Benchmark for 12H-Na2Ba6Ru2V2O17

Volume
- calculated, r2SCAN: 15.16 Å³/atom
- lab: 15.14 Å³/atom (diffraction)